Ti2AgCu (#99) by EAM (force field) (remark: doubtful: it relaxed to a cell whose proportions differ from the given one's by over 8%) → V/N 16.4 Å^3/atom
VTi2SiC4 (#156), -1.5% uniaxial deformation along [11-20] by MS-PBEl → density of states within about 0.2 eV of the Fermi energy 0.285 states/eV per atom
Mg2CdZnSe4 (R3m) by r2SCAN+D3(BJ) → hole effective mass mh* harmonically averaged over directions 0.601 m₀
Li2PtH4 (#139) by HSE06+BSE → refractive index n at 589 nm with electron-hole interaction 2.508
Gd3GaO (Pm-3m), -3.6% uniaxial strain along [001] by HSE12s (remark: not the ground state) → density of states within about 0.2 eV of the Fermi energy 0.427 states/eV per atom, spin polarization ratio near the Fermi energy 39.93 %, max. atomic spin moment ms 7.201 μB, strain energy 9.241 meV/atom, longitudinal stress in uniaxial tension (+) or compression (−) -3.637 GPa
HfZrCuZn (P4mm) by WC → density of states within about 0.2 eV of the Fermi energy 0.985 states/eV per atom, average electron speed at the Fermi level 2.313 10⁵ m/s
SrSn2N2 (#166) by rev-vdW-DF2 → V/N 19.3 Å^3/atom
NbRu3 (#25), with the lattice vectors of MoRu3 by HSE06 → density of states within about 0.2 eV of the Fermi energy 0.872 states/eV per atom, average electron speed at the Fermi level 4.371 10⁵ m/s
Pt2Au3 (#166), biaxially strained by -2% in the (0001) plane by MACE-MPA-0 (machine-learned potential) → V/N 16.7 Å^3/atom
Ti2Sn2PtS10 (#164) by rVV10 (remark: without LO-TO splitting) → highest-frequency Γ mode without LO–TO splitting 356 cm^-1
ordered Al0.8Ga0.2N (#71), (001)-plane biaxial strain: -3.6%, cell clamped out of plane by PBEsol (remark: without LO-TO splitting) → highest-frequency Γ mode without LO–TO splitting 820 cm^-1
BaGaAlSe4 (#125) by HSE06 → highest Γ-point phonon frequency of the simulation cell 401.9 cm^-1
Pb4SSe2Te (#160) by DD-r2SCANH → calculated VBM–CBM gap 0.95 eV
1T-hafnium disulphide (#164), biaxially strained by +0.5% in the (0001) plane by r2SCAN+D3(BJ) (remark: without LO-TO splitting) → highest-frequency Γ mode without LO–TO splitting 336 cm^-1 [experimental value: unstrained HfS2 (1T, P-3m1): highest zone-centre phonon = 340.2 cm⁻¹ (300 K, Raman scattering)]
YSc2AlN4 (#166) by r2SCAN+D3(BJ)-ATM → formation energy from the elements -1.87 eV atom⁻¹
ordered GeI0.75Br1.25 (#8) by LDA → bulk modulus 21 GPa
Ca2Mg2AsSe2Cl (Imm2) by PET-OMAD-S (machine-learned potential) → V/N 22.9 Å^3/atom
hafnium germanate (HfGeO4) (#47) by DSH → calculated Eg (direct) 4.176 eV
Mg3ZnGe4As8 (#1) by HISS → V/N 23.9 Å^3/atom
Ag2CuSiTe4 (I-42m), +3% uniaxial strain along [001], other dimensions held by r2SCAN → density of states within about 0.2 eV of the Fermi energy 0.492 states/eV per atom, strain energy 5.551 meV/atom, longitudinal stress in uniaxial tension (+) or compression (−) 2.043 GPa
AgSb (#11) by PET-MAD-S 1.6 (machine-learned potential) → V/N 22.2 Å^3/atom
Zn2Sb2O7 (#15), with the lattice vectors of Zn2V2O7 by PBEsol (remark: doubtful) → static dielectric constant κ 23.5
B2NP (#156), biaxially strained by +2% in the (10-10) plane by HSE06 → V/N 9.0 Å^3/atom
zinc-blende boron monophosphide (#216), biaxially strained by -2.4% in the (111) plane by PET-MAD-S 1.6 (machine-learned potential) → strain energy 19.74 meV/atom, average in-plane stress (tensile positive) -11.88 GPa